Calculated properties

Compound  Space group  System  Method  Remark  Result  expt.
33R-silicon carbide  -  -  DFT (PBEsol)  -  lattice constant a 3.079 angstrom; unit cell dimension c 83.09 angstrom; D_calc 3.221 g/cm3; average nearest-neighbour interatomic distance 1.885 angstrom; closest interatomic contact involving silicon 1.884 angstrom  a = 3.073, c = 82.94 Å (33R, hexagonal axes); SiC (moissanite, P63mc): density = 3.22 g/cm³ (synthetic)
beta-quartz germanium dioxide  -  -  DFT (PBE)  -  volume 16.8 Å³ per atom  GeO2 (P42/mnm): volume = 9.20 Å³/atom (diffraction)
tetragonal thallium indium ditelluride  No. 140  -  PET-OMAD-S (machine-learned potential)  -  volume 31.5 Å³ per atom  volume = 32.28 Å³/atom (diffraction)
quartz-type gallium arsenate  -  -  mBJ  -  calculated energy gap 5.74 eV  -
FeCl2  C2/m  +1.5% uniaxial strain along [010]  WC  not the ground state  net spin moment 0.00 μB per atom  unstrained FeCl2 (R-3m): saturation moment per atom = 1.467 μB (single crystal, in a saturating field, 4.2 K, saturation magnetisation above the metamagnetic transition)
perovskite cesium cadmium fluoride  -  +3.6% axial strain in the [001] direction  PBEsol+D3(BJ)  -  volume 17.8 Å³ per atom  -
Li3Hf2Ir3B  No. 160  -  TPSS  -  density of states within about 0.2 eV of the Fermi energy 0.644 states/eV per atom  -
Sr2HfPbO6  No. 83  -  DFT (PBEsol)  -  effective mass of electrons 0.35 m_e  -
PtPdSi2  No. 31  -  TPSS  -  density of states within about 0.2 eV of the Fermi energy 0.253 states/eV per atom  -
ordered W0.5Mo0.5Se2  -  two-dimensional structure, in-plane strain: +2%, biaxial  HSE06@PBE  -  calculated min. direct gap 1.705 eV  -
TaVS2Se2  -  sheet, on the lattice of TaNbS2Se2  DFT (PBE)  -  net spin moment 0.25 μB per atom  -
antiperovskite Sc3InB  Pm-3m  at 3 GPa  r2SCAN meta-GGA  -  density of states within about 0.2 eV of the Fermi energy 0.876 states/eV per atom  -
NbRh3  Pm-3m  -  DFT (PBEsol)  -  ΔH_f -0.55 eV/atom  -
ordered Zr0.75Ti0.25N  No. 123  -0.75% equibiaxial strain in (001)  LDA (VWN)  -  density of states within about 0.2 eV of the Fermi energy 0.378 states/eV per atom  -
SiTeO4  No. 65  -  r2SCAN meta-GGA  -  calculated energy gap 0.52 eV  -
GaBN2  P-62m  -  vdW-DF  -  hole effective mass m_h* harmonically averaged over directions 1.204 m_e  -
MoSeTe  -  sheet  DFT (PBE)  -  hole effective mass m_h* harmonically averaged over directions 0.707 m_e  -
MnFe4Pt2Ni3  No. 99  -  DFT (PBEsol)  -  density of states within about 0.2 eV of the Fermi energy 0.828 states/eV per atom; electron spin polarization in an energy window around E_F -45.82 %; maximum local spin moment 3.275 Bohr magnetons  -
NbMo2  P-3m1  +1.2% biaxial strain in the (0001) plane  PBEsol+SOC  doubtful  avg. Fermi velocity v_F 7.183 10⁵ m/s  -
δ-tungsten carbide  -  -1% equibiaxial strain in (0001)  DFT (PBE)  -  density of states within about 0.2 eV of the Fermi energy 0.137 states/eV per atom; E(ε) − E(0) 5.942 meV/atom; average of the two in-plane principal stresses (tension taken as positive) -9.095 GPa  -
TiMoSe2Te2  No. 156  with the lattice vectors of WMoSe2Te2  DFT (PBEsol)  -  calculated energy gap 0.00 eV  -
cubic hafnium oxide  -  12 GPa  HSE06 hybrid DFT  -  calculated min. direct gap 5.559 eV  HfO2 (monoclinic, P21/c) at ambient pressure: smallest direct gap = 5.61 eV (powder, 300 K, diffuse reflectance)
BaPdCdGa2  No. 129  -  rev-vdW-DF2  doubtful: it includes the strain energy of another functional's geometry  ΔH_f -0.52 eV/atom  -
Cu2NiSn  No. 59  +3% equibiaxial strain in (001)  PET-MAD-S 1.6 (machine-learned potential)  -  volume 13.8 Å³ per atom  unstrained Cu2NiSn (Fm-3m): volume = 13.26 Å³/atom (diffraction)
GaAlAsSb  No. 160  +4.5% shear deformation between [1-100] and [11-20]  DFT (PBEsol)  -  average nearest-neighbour interatomic distance 2.499 angstrom; d_min(As–first shell) 2.459 angstrom; distance from As to its farthest first-shell neighbor 2.542 angstrom  -
lithium chloride (LiCl)  No. 186  -  GW (G0W0 from LDA)  -  calculated energy gap 8.81 eV  LiCl (rock salt, Fm-3m): band gap = 9.4 eV (mostly low-temperature values)
rutile-type tungsten dioxide  -  -  r2SCAN meta-GGA  doubtful  density of states within about 0.4 eV of the Fermi energy 0.259 states/eV per atom  -
CdSnGe2O4  No. 107  -  DFT-LDA  without LO-TO splitting  highest optical phonon frequency at Γ 529 1/cm  -
ordered Zr0.25Ti0.75Si2  No. 21  +1% axial strain in the [100] direction  DFT (PBEsol)  -  lattice constant a 8.385 angstrom; lattice parameter b 8.628 angstrom; unit cell dimension c 4.837 angstrom; D_calc 4.360 g/cm3; average nearest-neighbour interatomic distance 2.544 angstrom; d_min(Si–first shell) 2.515 angstrom  -
AgAs2  I4/mcm  -  DFT (PBE)  -  calculated energy gap 0.00 eV  -
Hf4CN3  No. 65  +1.5% axial strain in the [100] direction  DFT (PBEsol)  -  lattice constant a 6.489 angstrom; lattice parameter b 9.021 angstrom; unit cell dimension c 3.182 angstrom; D_calc 13.69 g/cm3; average nearest-neighbour interatomic distance 2.252 angstrom; d_min(Hf–first shell) 2.241 angstrom  -
ZrTi2Si2Ge  No. 65  5 GPa  r2SCAN+rVV10  -  volume 15.5 Å³ per atom  -